{"compound": "PbZn3Se3Te", "space_group": "Imm2, no. 44", "method": "DFT-HSE06", "cell volume per atom [Å³/atom]": 27}
{"compound": "C4H12Br4CuN2", "space_group": "C2/c, no. 15", "system": "at a pressure of 9 GPa", "method": "r2SCAN+D3(BJ)", "cell volume per atom [Å³/atom]": 9}
{"compound": "BiCo2F9", "space_group": "P321", "method": "PET-OMat-S (machine-learned potential)", "cell volume per atom [Å³/atom]": 15}
{"compound": "CaMgIn2Al", "space_group": "I-4m2, no. 119", "method": "optPBE-vdW", "cell volume per atom [Å³/atom]": 26}
{"compound": "simple cubic Si", "system": "under biaxial strain of +2.25% in the (001) plane", "method": "optB88-vdW", "remark": "doubtful: the k-mesh, or the interpolation on it, may be too coarse", "cell volume per atom [Å³/atom]": 18, "observed": "unstrained Si (Fd-3m): volume 20.02 Å³/atom (300 K, diffraction)"}
{"compound": "CaCu4In", "space_group": "F-43m, no. 216", "system": "at a pressure of 2 GPa", "method": "DFT-r2SCAN", "cell volume per atom [Å³/atom]": 15}
{"compound": "CsPbInCl6", "space_group": "P312, no. 149", "method": "DFT-r2SCAN", "cell volume per atom [Å³/atom]": 37}
{"compound": "Y3GaO", "space_group": "Pm-3m, no. 221", "method": "TM", "cell volume per atom [Å³/atom]": 20}
{"compound": "In3AlNAs3", "space_group": "P3m1", "method": "DFT-r2SCAN", "cell volume per atom [Å³/atom]": 24}
{"compound": "Fe5Al3", "space_group": "Cmmm, no. 65", "system": "uniaxially strained by +1.5% along [001]", "method": "DFT-PBEsol", "cell volume per atom [Å³/atom]": 11}
{"compound": "Sr3Ir2CrO9", "space_group": "Cmcm, no. 63", "method": "PBE+U", "cell volume per atom [Å³/atom]": 13}
{"compound": "Tl2Se", "space_group": "P-3m1, no. 164", "method": "DFT-PBEsol", "cell volume per atom [Å³/atom]": 31}
{"compound": "SiSe2", "space_group": "Ibam", "system": "+0.75% uniaxial strain along [100]", "method": "r2SCAN+D3(BJ)", "remark": "doubtful: it relaxed to a cell whose proportions differ from the given one's by over 8%", "cell volume per atom [Å³/atom]": 28, "observed": "unstrained SiSe2 (Ibam): volume 28.25 Å³/atom (diffraction)"}
{"compound": "Cs3RhF6", "space_group": "C2/m, no. 12", "method": "DFT-PBEsol", "cell volume per atom [Å³/atom]": 21}
{"compound": "MgCd2Zn4Te7", "space_group": "R3m, no. 160", "method": "DFT-PBEsol", "cell volume per atom [Å³/atom]": 30}
{"compound": "PbZn7S7Se", "space_group": "P3m1, no. 156", "method": "optB88-vdW", "cell volume per atom [Å³/atom]": 22}